Simulation summary

Within HSE06, AgZnF7 [Imma] is found to have a calculated minimum direct energy gap of 1.59 eV and a calculated band gap including spin-orbit coupling of 1.47 eV. Within HSE06, ScYO3 [P6_3cm] is found to have a calculated minimum direct energy gap of 4.87 eV and a calculated band gap including spin-orbit coupling of 4.87 eV. In experiments on ScYO3 (amorphous), the band gap is 6.0 eV (film). spinel Ga2CdO4 was studied in HSE06, where its calculated minimum direct energy gap equals 3.50 eV. As measured, it has a band gap of 3.5 eV (powder, diffuse reflectance). Within r2SCAN+U, Sr9Cu6Hf7O20S6 [P2/m] is found to have a calculated minimum direct energy gap of 1.07 eV.